First-principles data

1. GaCu2ScO4 in P-3m1: GW (G0W0@PBE) theoretical smallest direct gap 2.862 eV
2. Ni2PtCoSi4 in Pm, -2% (001) biaxial strain: DFT-r2SCAN cell volume per atom 12 Å³/atom
3. PbMgS2 in R3m: PBE0@PBE theoretical smallest direct gap 3.046 eV
4. GaIn5N6 in Cm, +1.6% [001] uniaxial strain: MACE-MPA-0 (machine-learned potential) strain energy 1.691 meV per atom, uniaxial stress (+ tensile, − compressive) 2.228 GPa
5. Ge4SSeTe2 in Pm, -0.5% biaxial strain in the (010) plane: DFT-PBEsol maximum first-shell Se–neighbour separation r_max 3.121 Å
6. tetragonal Ta5Si3, -1% (001) biaxial strain: SevenNet-l3i5 (machine-learned potential) cell volume per atom 16 Å³/atom [observed: unstrained Ta5Si3 (I4/mcm): volume 15.44 Å³/atom (diffraction)]
7. CaCr2PAs in P3m1, at 4 GPa: DFT-PBE cell volume per atom 18 Å³/atom
8. LuYO3 in P3m1: DFT-PBE lowest zone-center optical phonon frequency (negative if imaginary) 117.2 cm^-1
9. TaYO4 in P-4m2, P = 4 GPa: GW (G0W0@PBE) theoretical electronic band gap 3.8 eV [observed: TaYO4 (phase not stated) at ambient pressure: optical gap 5.0 eV (luminescence excitation spectrum)]
10. ferroelectric LiNbO3 in R3c, started as R3c: SevenNet-l3i5+D3(BJ) (machine-learned potential) cell volume per atom 11 Å³/atom [observed: volume 10.55 Å³/atom (diffraction)]
11. ordered W0.5Mo0.5 in Cmmm, biaxially strained by +2.4% in the (100) plane, cell otherwise fixed: DFT (LDA) lowest zone-center optical phonon frequency (negative if imaginary) 132.1 cm^-1
12. ordered Ga0.5Al0.5P in P3m1, fixed GaAlAs2 cell: DFT-PBE modulus of rigidity (Hill average) 42.45 GPa, Hill Young's modulus EH 95.55 GPa, elastic stiffness c11 103.6 GPa, elastic stiffness c12 16.69 GPa, elastic stiffness c13 7.08 GPa
13. SbVSe4 in P63/mmc, -2.4% (0001) biaxial strain: PBE+D3(BJ) a-axis length 3.450 Å, c-axis lattice parameter 25.18 Å, mass density 6.253 g/cm3, mean NN distance 2.642 Å, minimum first-shell distance around V 2.505 Å, maximum first-shell V–neighbour separation r_max 2.505 Å
14. ordered In0.5Ga0.5AlS3 in R3: SCAN hole conductivity effective mass (directional harmonic mean) 0.657 m0
15. Y2CO in R-3m: DFT-PBE heat of formation -1.8 eV atom⁻¹
16. In6N5P in P3m1, biaxially strained by +1.6% in the (0001) plane, cell otherwise fixed: LAK theoretical electronic band gap 0.0 eV